Simulation summary

Task: estimate the HSE06 result for Sn3GeSi6 in R3m.
Answer: calculated band gap Eg 0.37 eV

Task: estimate the r2SCANh result for CuAgB2S4 in I-4 (+2.4% biaxial strain in the (100) plane).
Answer: calculated band gap Eg 2.88 eV

Task: estimate the PBEsol result for CdZn4Se5 in R3m (remark: without LO-TO splitting).
Answer: highest-frequency Γ mode without LO–TO splitting 238 1/cm

Task: estimate the PBEsol result for PbSi2 in P2/m.
Answer: volume per atom 25.8 Å³ per atom

Q: What does HSE06 give for Ge1 La1 N1 Pt1 in P4/nmm, No. 129?
A: The D(E) averaged from about 0.2 eV below to about 0.2 eV above EF is 0.274 states/eV per atom.

Task: estimate the MACE-MPA-0 (machine-learned potential) result for Al1 Cu1 Te2 in R-3m, No. 166 (remark: without LO-TO splitting).
Answer: highest-frequency Γ mode without LO–TO splitting 223 1/cm

Task: estimate the HSE06+D3(BJ) result for ordered In2S1.5Se0.5Te in R3m, No. 160.
Answer: ΔHf -0.56 eV/atom

Q: What does M06 give for ordered In0.5Ga0.25Al0.25P in Cm, No. 8 ((100) plane strained biaxially by -2.4%)?
A: The calculated band gap Eg is 2.32 eV.
Experiment gives unstrained In0.5Ga0.25Al0.25P (alloy, F-43m) a band gap of 2.25 eV (disordered alloy, at direct-indirect crossover composition).

Q: What does r2SCAN0 give for B3 Ca4 Li1 N6 in Im-3m, No. 229?
A: The calculated band gap Eg is 4.37 eV.

Task: estimate the HSE06 result for Co1 Ge1 Ir1 Mn1 in F-43m, No. 216 (at 12 gigapascals).
Answer: softest optical mode frequency at q = 0 (negative if unstable) 197.6 1/cm

Q: What does PBEsol give for Au5 In1 in P-62m, No. 189?
A: The volume per atom is 17.6 Å³ per atom.

Q: What does sX-LDA give for F2 Ra2 Te1 in I4/mmm, No. 139?
A: The volume per atom is 27.2 Å³ per atom.

Task: estimate the PBEsol result for ordered Sc0.25Ga0.5Al0.25N in R-3m, No. 166.
Answer: elastic constant C13 94.13 GPa, elastic constant C33 502.5 GPa, elastic constant C44 109.2 GPa, Poisson's ratio (Voigt–Reuss–Hill average) 0.253, longitudinal wave velocity of the polycrystalline aggregate 8.459 km s⁻¹ and vt (polycrystal) 4.862 km s⁻¹

Task: estimate the PET-OMat-S (machine-learned potential) result for CoNiB2 in Pmn21.
Answer: volume per atom 7.9 Å³ per atom

Q: What does BEEF-vdW give for BaCaAg2As2 in P-3m1?
A: The bulk modulus B is 45 GPa.

Q: What does r2SCAN give for ordered In0.25Ga1.25Al0.5O3 in P1, No. 1 (remark: doubtful: the cell isn't fully relaxed)?
A: The me* is 0.28 mₑ.

Task: estimate the rVV10 result for Sb2S2Se in R-3m (at 4.5 GPa).
Answer: softest optical mode frequency at q = 0 (negative if unstable) 61.05 1/cm

Q: What does PBEsol give for Mg2Si in Fm-3m?
A: The volume per atom is 21.1 Å³ per atom.
In the lab, it shows a volume of 21.22 Å³/atom (diffraction).

Task: estimate the LDA result for ordered Mg0.75Hg0.25S in P-43m, No. 215 (remark: doubtful).
Answer: hole eff. mass (directional harmonic avg.) 0.503 mₑ

Q: What does HSE06 give for Be2 P2 Ra1 in I4/mmm, No. 139?
A: The volume per atom is 18.6 Å³ per atom.

Q: What does HSE06 give for Ag1 Sc1 Se3 Sr1 in Cmcm, No. 63?
A: The calculated lowest direct bandgap is 2.013 eV.

Q: What does PET-MAD-S 1.6 (machine-learned potential) give for K1 O2 Rh1 in Fd-3m, No. 227?
A: The modulus of rigidity (Hill average) is 84.73 GPa, the VRH Young's modulus is 213.4 GPa, the elastic constant C11 is 316.5 GPa, the elastic constant C12 is 63.19 GPa, the elastic constant C44 is 64.39 GPa and the Poisson's ratio (Voigt–Reuss–Hill average) is 0.259.

Q: What does r2SCAN give for MgPtAgIn in F-43m (on the lattice of MgPtCuIn) (remark: doubtful: two programs disagree under PBEsol)?
A: The electron-phonon coupling constant λ is 0.302.

Task: estimate the r2SCAN result for Ca2Au2SeTeF2 in P4mm.
Answer: me* 0.25 mₑ